Within DD-r2SCANH with spin-orbit coupling, CuGaSeS [Cc] is found to have a calculated band gap of 1.78 eV. In experiments on CuGaSeS (I-42d), the optical gap is 1.92 eV (temperature not clearly stated, probably 77 K, absorption).
La2ZnAs4 [I-4m2, #119] was studied in r2SCAN, where its calculated band gap equals 0.00 eV.
Within HSE06, Cu2ZnGeSe2S2 [Pmn21] is found to have a calculated band gap of 1.45 eV. As measured, Cu2ZnGeSe2S2 (alloy, I-4) has a band gap of 1.69 eV (film, external quantum efficiency edge).
Within r2SCAN0, NiAs-type barium monoxide is found to have a calculated band gap of 4.80 eV. In experiments on BaO (NaCl structure, Fm-3m), the band gap is 3.98 eV (2 K, direct, at X).
wadeite (K2ZrSi3O9) was studied in r2SCAN, where its calculated band gap equals 5.63 eV.
RuAsP [P2/m] was studied in HSE06, where its calculated band gap equals 0.68 eV. As measured, RuAsP (phase not stated) has an optical gap of 0.8 eV (298 K, approximate, sintered powder, diffuse reflectance).
Within r2SCAN+U, CuNiV4O12 [P-1, #2] is found to have a calculated band gap of 1.44 eV.
wurtzite-stannite copper zinc silicon selenide was studied in DD-RSH-CAM with spin-orbit coupling, where its calculated band gap equals 2.17 eV. As measured, Cu2ZnSiSe4 (Pmn21) has a band gap of 2.2 eV (wurtz-stannite, 300 K, indirect).
Within HSE06+D3, Ag2SnSe2S [Cmc21, #36] is found to have a calculated band gap of 0.91 eV.
gadolinium disulfide [P21/c, #14] was studied in HSE06, where its calculated band gap equals 1.13 eV.
BaLaCuS3 [Pnma, #62] was studied in HSE06, where its calculated band gap equals 1.97 eV.
ZnSc2O4 [Fd-3m, #227] was studied in HSE06, where its calculated band gap equals 4.89 eV.
CaLu2O4 [Pnma, #62] was studied in r2SCAN0, where its calculated band gap equals 6.48 eV.
Within PBEsol, NbCo2B [P21/c, #14] is found to have a calculated band gap of 0.00 eV.
Within HSE06, Y2O2(O2) [C2/m, #12] is found to have a calculated band gap of 5.75 eV.
Within HSE06, GdRuPO [P4/nmm, #129] is found to have a calculated band gap of 0.00 eV.